1. Ir (P6₃/mmc): MACE-MPA-0 (machine-learned potential) volume 14.4 Å^3/atom; vs lab value: Ir (Fm-3m): volume 14.15 Å³/atom (diffraction)
2. LiLaTe2O8 (I-4): SevenNet-0 (machine-learned potential) min. optical phonon freq. at Γ (imag. as negative) -149.4 1/cm
3. As₂O₃ (P4₂/mcm): PET-MAD-S 1.6 (machine-learned potential) volume 12.5 Å^3/atom; vs lab value: As2O3 (P21/c): volume 16.34 Å³/atom (298 K, diffraction)
4. cubic Laves phase W₂Zr, under uniaxial strain of +2.4% in the [111] direction: PW91 volume 18.9 Å^3/atom; vs lab value: unstrained W2Zr (Fd-3m): volume 18.36 Å³/atom (diffraction)